Q: What does DFT (r2SCAN) give for the (111) facet of cubic ScNi [Pm-3m] (non-spin-polarized)?
A: The work function Φ is 3.31 eV.

Task: estimate the hybrid DFT (HSE06) result for Y3Au3Bi4 [I-43d].
Answer: calculated E<sub>gap</sub> 0.71 eV

Task: estimate the r2SCAN+rVV10 result for cubic Dy<sub>2</sub>CdS<sub>4</sub> [Fd-3m].
Answer: formation energy from the elements -1.95 eV/atom

Task: estimate the r2SCAN+rVV10 result for orthorhombic Fe2CuTlS4 [No. 42].
Answer: largest atomic magnetic moment 3.33 μB, μ_0M_s 0.00 T and min(E<sub>non</sub>-FM) − E<sub>FM</sub> -447 meV per magnetic atom

Q: What does DFT (r2SCAN) give for tetragonal Sr<sub>2</sub>CoB<sub>2</sub>O<sub>7</sub> [P-42<sub>1</sub>m]?
A: The formation energy from the elements is -2.47 eV/atom.

Task: estimate the hybrid DFT (HSE06) result for monoclinic YAg<sub>2</sub>BiSe<sub>4</sub> [C2/m].
Answer: calculated E<sub>gap</sub> 1.25 eV

Task: estimate the r2SCAN+U+rVV10 result for monoclinic V<sub>2</sub>MoCl<sub>7</sub> [Cc].
Answer: largest atomic magnetic moment 2.42 μB, μ_0M_s 0.00 T and min(E<sub>non</sub>-FM) − E<sub>FM</sub> -42 meV per magnetic atom

Task: estimate the DFT (r2SCAN) result for CdVO3 [Cmcm].
Answer: total magnetic moment per atom 0.00 μB per atom
Experiment gives CdVO3 (Pnma) a net moment of 0.2 μB/atom (roughly, at 2 K, by SQUID magnetometry, on a polycrystal).

Task: estimate the DFT (r2SCAN) result for rhombohedral Ag<sub>3</sub>TeI [R3].
Answer: formation energy from the elements -0.16 eV/atom

Q: What does hybrid DFT (HSE06) give for trigonal Li<sub>2</sub>BaCdAs<sub>2</sub> [P3m1]?
A: The calculated direct band gap is 0.96 eV.

Task: estimate the DFT (PBE) result for elpasolite Cs<sub>2</sub>NaTlF<sub>6</sub> [Fm-3m].
Answer: calculated E<sub>gap</sub> 3.61 eV

Q: What does r2SCAN+rVV10 give for Li4NbSe2Cl3 [R-3m]?
A: The crystal density is 3.78 g/cm3, the energy relative to competing phases is 11 meV/atom and the cohesive energy is 4.03 eV/atom.

Task: estimate the hybrid DFT (HSE06) result for rhombohedral MnNa2H2O [No. 160].
Answer: calculated E<sub>gap</sub> 3.64 eV

Task: estimate the r2SCAN+D4 result for (SBr3)(SO3Cl) [P-1].
Answer: formation energy from the elements -0.57 eV/atom

Task: estimate the hybrid DFT (HSE06) result for rhombohedral CaMg(CO<sub>3</sub>)<sub>2</sub> [R32].
Answer: calculated E<sub>gap</sub> 7.03 eV

Task: estimate the r2SCAN+rVV10 result for monoclinic PbGd<sub>2</sub>Te<sub>4</sub> [P2/m].
Answer: largest atomic magnetic moment 7.03 μB, μ_0M_s 0.00 T and min(E<sub>non</sub>-FM) − E<sub>FM</sub> -2 meV per magnetic atom